Formula  Symmetry  Case  Method  Remark  Result  lab value
Ba3Mo2O9  R-3m  -  vdW-DF-cx  -  arithmetic mean of the Voigt and Reuss shear moduli 63.56 GPa; VRH Young's modulus 160.1 GPa; C11 225.5 GPa; C12 72.43 GPa; C13 59.33 GPa  -
CaFeIrGe2  I-4m2  +0.75% biaxial strain in the (100) plane  PBEsol+DMFT  -  largest long-lived d-shell local moment in the paramagnetic state 1.416 Bohr magnetons; maximum instantaneous local moment of a d shell 2.129 Bohr magnetons; effective mass enhancement 2.455  -
Cr9Hf2Sc  R-3m, rhombohedral  -  OFR2  -  calculated band gap 0.00 eV  -
sodium chromium disulfide  P-3m1, trigonal  on the lattice of NaCrSe2  HSE  -  maximum spin magnetic moment on a single atom 3.077 Bohr magnetons  unstrained NaCrS2 (O3-type layered, rhombohedral, R-3m): ordered moment = 3 μB (for Cr, quoted experimental value)
CrF6Ni  R-3, rhombohedral  -2% biaxial strain in the (0001) plane  r2SCAN+rVV10  -  magnetic moment per atom 0.00 μB per atom  -
PtV  Pm-3m, cubic  -  r²SCAN  -  D_calc 13.50 g/cc; mean nearest-neighbour distance 2.699 Å; lattice parameter a 3.117 Å; average distance from the V site to its 8 nearest neighbors 2.699 Å  -
ordered AlAs0.375Sb0.625  R3m, rhombohedral  -  r²SCAN  -  volume per atom 27.0 Å³ per atom  -
Cs3K2AgSb2  R-3m  -3.6% biaxial strain in the (10-10) plane  GGA-PBEsol  -  volume per atom 38.2 Å³ per atom  -
Ge2LaPdPt  I-4m2, tetragonal  on the lattice of CaPdPtGe2  r²SCAN  -  near-Fermi-level density of states (DOS, window half-width ≈ 0.2 eV) 0.579 states/eV per atom  -
Cu7La3Pd2  R-3m, rhombohedral  -  HSE  -  near-Fermi-level density of states (DOS, window half-width ≈ 0.4 eV) 0.429 states/eV per atom  -
MoSe8Ti2Zr  C2/m, monoclinic  -  HSE  -  calculated band gap 0.00 eV  -
Pt4Si3Sr2  I-4m2, tetragonal  -3% biaxial strain in the (100) plane  LAK  doubtful: the k-mesh, or the interpolation on it, may be too coarse  reflectance at 589 nm 47.06 %; refractive index at 589 nm 2.256; absorption index k at 589 nm 2.539  -